DFT results

compound & symmetry & method & result & expt. \\
\hline
LiCuH2 & P-4m2 & DFT-HSE06 & calculated minimum direct band gap 3.16 eV; calculated density 3.52 g/cm³ & - \\
La1 O6 Y3 & Ia$\bar{3}$ & DFT-HSE06 & calculated minimum direct band gap 5.56 eV; calculated density 5.32 g/cm³; formation energy ΔE$_{cp}$ relative to the most competing phases 26 meV/atom & - \\
As4 Be1 Ga2 Sn1 & I$\bar{4}$ & DFT-HSE06 & calculated minimum direct band gap 1.43 eV; calculated band gap with SOC 1.16 eV & - \\
Au1 Ga2 Ir8 Si7 Ta9 & I$\bar{4}$m2 & DFT-HSE06 & calculated minimum direct band gap 1.50 eV & - \\
BaLa4Ti4O15 & P-3c1 & DFT-r2SCAN & calculated minimum direct band gap 3.12 eV & band gap = 3.85 eV (powder, diffuse reflectance onset) \\
2H-MoS2 & P63/mmc & r2SCAN+rVV10 & calculated minimum direct band gap 1.74 eV & - \\
O6 Sn2 Zr1 & Pbcn & DFT-HSE06 & calculated minimum direct band gap 4.33 eV & - \\
Al1 Ga1 Os1 & Fdd2 & HSEsol & calculated minimum direct band gap 1.72 eV; calculated band gap with SOC 1.13 eV; calculated density 11.67 g/cm³; formation energy ΔE$_{cp}$ relative to the most competing phases 5 meV/atom & - \\
As1 O4 Sb1 & C2/c & DFT-HSE06 & calculated minimum direct band gap 3.56 eV; calculated band gap with SOC 3.46 eV & - \\
WOF4 & I4 & DFT-HSE06 & calculated minimum direct band gap 6.45 eV & - \\
Ba1 Mg1 O7 Te2 & Ama2 & DFT-HSE06 & calculated minimum direct band gap 3.89 eV & - \\
KNaHCl & R3m & DFT-HSE06 & calculated minimum direct band gap 5.13 eV & - \\
Mn1 N3 Sn1 Zn1 & C222 & DFT-HSE06 & calculated minimum direct band gap 1.77 eV & - \\
hexagonal Y$_{2}$O$_{2}$S & - & DFT-HSE06 & calculated minimum direct band gap 4.39 eV & - \\
ordered Sn$_{0.5}$Ge$_{0.5}$Te & R3m & DFT-HSE06 & calculated minimum direct band gap 1.06 eV & - \\
As1 I1 Zn2 & Pna2$_{1}$ & DFT-HSE06 & calculated minimum direct band gap 2.32 eV & - \\